Simulation summary

PBEsol run on orthorhombic PdWNbZr in No. 71, +2% uniaxial strain along [010], other dimensions held finished: DOS within ~0.2 eV of EF = 0.821 states/eV per atom, strain energy Es = 5.366 meV atom⁻¹, tension-positive uniaxial stress = 4.840 GPa
SevenNet-l3i5+D3(BJ) (machine-learned potential) run on trigonal TiAs₂O₆ClF in No. 143 finished: volume per atom = 16.3 Å³/atom
vdW-DF2 run on hexagonal CaSrOTe in No. 186 (remark: without LO-TO splitting) finished: highest optical phonon frequency at Γ = 526 cm^-1
PBEsol run on tetragonal ZnIrNb₂ in No. 123 finished: frequency of the lowest Γ-point optical mode (negative values denote imaginary frequencies) = 120.7 cm^-1, ρph(300 K) in the ab plane = 23.50 uOhm cm, c-axis ρe-ph at 300 K = 42.63 uOhm cm, λe-ph = 0.881, electron mean free path (EMFP) at 300 K = 3.529 nm
r2SCAN run on Cd3In2O6 in R3m, on the lattice of Mg3In2O6 finished: theoretical direct band gap = 0.594 eV
HSE06 run on hexagonal AgCs₃Te in No. 176, -1% uniaxial strain along [0001] finished: volume per atom = 50.2 Å³/atom
PBEsol run on tetragonal Ga₂SbSe in No. 123 finished: frequency of the lowest Γ-point optical mode (negative values denote imaginary frequencies) = -58.76 cm^-1
GFN1-xTB (tight binding) run on tetragonal InB₄P₃As₂ in No. 119 finished: frequency of the lowest Γ-point optical mode (negative values denote imaginary frequencies) = 38.75 cm^-1
N12 run on rhombohedral ZnO in No. 160 (remark: without LO-TO splitting) finished: highest optical phonon frequency at Γ = 549 cm^-1; vs experiment: ZnO (P63mc): highest zone-centre phonon 551.7 cm⁻¹ (single crystal, 10 K, inelastic neutron scattering)
r2SCAN run on monoclinic Rb₄HFBr₂ in No. 10 finished: avg. distance from Rb to its 6 NNs = 3.195 Å
BLYP run on VTaCN in P-6m2 finished: DOS within ~0.2 eV of EF = 0.579 states/eV per atom, average Fermi velocity = 4.193 10⁵ m/s
r2SCAN+D3(BJ)-ATM run on monoclinic Ga₆InP₄Sb₃ in No. 8 finished: volume per atom = 24.1 Å³/atom